Simulation summary

When CrB-type nickel monoboride is calculated with r2SCAN+D4, the length of lattice vector a is 2.903 Å, the b-axis length is 7.289 Å and the cell length c is 2.955 Å. Experimentally, it has a = 2.93 Å (oC8, on the paper's own axes).
We ran optB88-vdW on GaNb4S8 (space group F-43m) and found that its length of lattice vector a is 10.052 Å. In the lab, it shows a = 10.02 Å (X-ray diffraction).
When RbC8 (space group Fddd) is calculated with BEEF-vdW, the length of lattice vector a is 4.966 Å, the b-axis length is 8.601 Å and the cell length c is 23.511 Å. As measured, it has a = 4.926, b = 8.532, c = 22.471 Å (X-ray diffraction, on the paper's own axes).
When Ti3AlC2 (space group P63/mmc) is calculated with PBE, the length of lattice vector a is 3.079 Å and the cell length c is 18.660 Å. In experiments on it, a = 3.062, c = 18.544 Å (powder XRD).
When baghdadite (ZrCa<sub>3</sub>Si<sub>2</sub>O<sub>9</sub>) is calculated with HSEsol, the length of lattice vector a is 7.323 Å, the b-axis length is 10.111 Å, the cell length c is 10.346 Å and the interaxial angle β is 91.11 degrees.
We ran r2SCAN on γ'-MoBi<sub>2</sub>O<sub>6</sub> and found that its length of lattice vector a is 17.296 Å, its b-axis length is 22.561 Å, its cell length c is 5.600 Å and its interaxial angle β is 90.56 degrees.
When ScCo2 (space group Fd-3m) is calculated with r2SCAN+D3, the length of lattice vector a is 6.855 Å. Experimentally, it has a = 6.921 Å (C15 Cu2Mg type).
When mixed-valence perovskite AuCsCl<sub>3</sub> is calculated with rVV10, the length of lattice vector a is 7.419 Å and the cell length c is 10.879 Å. In experiments on AuCsCl3 (I4/mmm), a = 7.49, c = 10.87 Å (tetragonal perovskite superlattice).
We ran PBEsol on thorium silicide (Th<sub>3</sub>Si<sub>2</sub>) (space group P4/mbm, No. 127) and found that its length of lattice vector a is 7.748 Å and its cell length c is 4.116 Å. Measurements on it find a = 7.841, c = 4.166 Å (tetragonal).
We ran r2SCAN+rVV10 on CoTiO3 (space group R-3) and found that its length of lattice vector a is 5.042 Å and its cell length c is 13.772 Å. In experiments on it, a = 5.066, c = 13.918 Å (ilmenite type, 298 K, X-ray diffraction).
When ZrSi<sub>2</sub> (zirconium disilicide) (space group Cmcm, No. 63) is calculated with HSE06, the length of lattice vector a is 3.688 Å, the b-axis length is 14.743 Å and the cell length c is 3.652 Å. When it is measured, a = 3.706, b = 14.735, c = 3.672 Å (diffraction, on the paper's own axes).
We ran r2SCANh on alpha-MnS (space group Fm-3m) and found that its length of lattice vector a is 5.194 Å. As measured, MnS (Fm-3m) has a = 5.21 Å (NaCl type (B1), 299 K).
We ran optB86b-vdW on Cd<sub>4</sub>As<sub>2</sub>Br<sub>3</sub> (space group Pa-3, No. 205) and found that its length of lattice vector a is 12.684 Å. Measurements on it find a = 12.625 Å (150 K, diffraction).
We ran r2SCAN+D4 on Tl3TaS4 (space group I-43m) and found that its length of lattice vector a is 7.754 Å. Experimentally, it has a = 7.67 Å (diffraction).
When B20 RuGe (space group P213) is calculated with r2SCAN+D3, the length of lattice vector a is 4.830 Å. In the lab, it shows a = 4.846 Å (FeSi type, x-ray diffraction).
We ran vdW-DF2 on CrSi (chromium monosilicide) (space group P2<sub>1</sub>3, No. 198) and found that its length of lattice vector a is 4.677 Å. Experiment gives CrSi (P213) a = 4.629 Å (B20 (FeSi type), X-ray diffraction).
When isoferroplatinum (Pt<sub>3</sub>Fe) is calculated with B3LYP, the length of lattice vector a is 3.954 Å. Experimentally, it has a = 3.88 Å (L1_2).
When wurtzite zinc monosulfide (space group P6<sub>3</sub>mc, No. 186) is calculated with SCAN, the length of lattice vector a is 3.794 Å and the cell length c is 6.227 Å. In experiments on ZnS (P63mc), a = 3.811, c = 6.234 Å (wurtzite, artificial material, X-ray diffraction).
We ran r2SCAN on trippkeite copper(II) metaarsenite and found that its length of lattice vector a is 8.683 Å and its cell length c is 5.543 Å. Experimentally, it has a = 8.55 Å (trippkeite).
We ran BEEF-vdW on K2NiF4-type ZrBa<sub>2</sub>S<sub>4</sub> and found that its length of lattice vector a is 5.003 Å and its cell length c is 15.915 Å. As measured, it has a = 4.854, c = 15.911 Å (single crystal, 100 K, single-crystal X-ray diffraction).
We ran r2SCAN on AuCl<sub>3</sub> (auric chloride) (space group P2<sub>1</sub>/c, No. 14) and found that its length of lattice vector a is 6.677 Å, its b-axis length is 11.155 Å, its cell length c is 6.563 Å and its interaxial angle β is 113.83 degrees. As measured, it has a = 6.57, b = 11.04, c = 6.44 Å (X-ray cell quoted from Acta Cryst. 11, on the paper's own axes).
We ran PBEsol on CsCl-type AgLa (space group Pm-3m, No. 221) and found that its length of lattice vector a is 3.753 Å. In the lab, it shows a = 3.79 Å (CsCl type).
When half-Heusler SnPtMn (space group F-43m, No. 216) is calculated with rVV10, the length of lattice vector a is 6.261 Å. As measured, it has a = 6.263 Å (diffraction).
We ran revPBE+D3 on 2H-tungsten(IV) selenide and found that its length of lattice vector a is 3.257 Å and its cell length c is 12.452 Å. Measurements on it find a = 3.289, c = 12.988 Å.